Calculated properties

Hf2CAs (space group P63/mmc), -2% biaxial strain in the (0001) plane; v2-sregTM; near-Fermi-level density of states (DOS, window half-width ≈ 0.2 eV) 0.530 states/eV per atom
rhombohedral Pb5SnZnSe7 (space group #160), +2% [0001] uniaxial strain, lateral dimensions fixed; BEEF-vdW; ΔE vs. the undeformed cell 0.763 meV atom⁻¹; uniaxial stress (tension positive) 0.460 GPa
tetragonal Sr2SnO4 (space group #138), uniaxial strain ∥ [001]: -0.5%; TPSS; theoretical Eg 3.2 eV [measured: unstrained Sr2SnO4 (Cmce): optical gap 4.6 eV (roughly, at an unstated temperature, by optical absorption)]
SrMgYTaO6 (space group F-43m); DFT-HSE06 (remark: doubtful: two programs disagree under PBEsol); CBM effective mass 1.06 m_e